First-principles data

CrRh6Sn (#123) by BLYP+SOC -> magnetic moment 0.09 μB per atom
Ag2GeS3 (#9) by DFT (r2SCAN) -> average volume per atom 22.2 Å³/atom; vs experiment: Ag2GeS3 (Cmc21): volume = 22.06 Å³/atom (diffraction)
B5PBi2Sb2 (#44) by mBEEF -> enthalpy of formation 0.47 eV per atom
K4HF3 (#221) by G0W0+BSE -> binding energy E_b of the lowest-energy direct exciton 1.770 eV, optical gap (lowest bright exciton) 6.522 eV, BSE refractive index at 589 nm 1.493
Sc4SnAsTe2 (P2/m) by r2SCAN+rVV10 -> DOS near E_F (about ±0.2 eV) 0.344 states/eV per atom
Fr8Pd4Bi3Sb (#44) by PET-MAD-S 1.6 (machine-learned potential) -> B_0 19 GPa
ordered HgCuS1.5Te0.5 (#8) by PBEsol+D3 (remark: doubtful: it includes the strain energy of another functional's geometry) -> enthalpy of formation -0.16 eV per atom
CuAu-type CuInS2, +1% uniaxial deformation along [110], cell otherwise fixed by MS2 -> energy difference ΔE with respect to the unstrained lattice 0.412 meV per atom, uniaxial stress (+ tensile, − compressive) 0.939 GPa